HSE predicts that magnesium metasilicate in Pbcn has a calculated least direct gap of 6.63 eV. Measurements on MgSiO3 (enstatite, Pbca) find a band gap of 8.8 eV (300 K, normal-incidence specular reflectance).
r²SCAN+D4 predicts that 1T-molybdenum disulfide has a calculated band gap of 0.00 eV.
HSE predicts that cubic BaTiO3 in Pm-3m has a calculated least direct gap of 3.31 eV and a calculated band gap with spin-orbit coupling of 3.23 eV. When it is measured, the band gap is 3.41 eV (thermal gap from high-temperature equilibrium conductivity (above 600 C), conductivity minimum vs PO2).
r²SCAN+rVV10 gives Ag2ZnIn2S5 in Cm a density of 4.82 g/cm³, an energy above competing phases of 19 meV/atom and a cohesive energy of 3.49 eV/atom.
r²SCAN gives AlSc in Cmcm a volume of 20.1 Å³ per atom.
RPBE predicts that the Zr2PbO2(001) surface in I4/mmm (slab: large) has an adsorption energy of N by RPBE of -1.05 eV.
r²SCAN gives MnTiB3 in Cmcm a bulk modulus of 240 GPa.
r²SCAN, at 300 K with vibrations predicts that hafnon (hafnium silicate) has a volume at 300 K with vibrations by r2SCAN of 10.85 Å³ per atom. As measured, it has a volume of 10.73 Å³/atom (diffraction).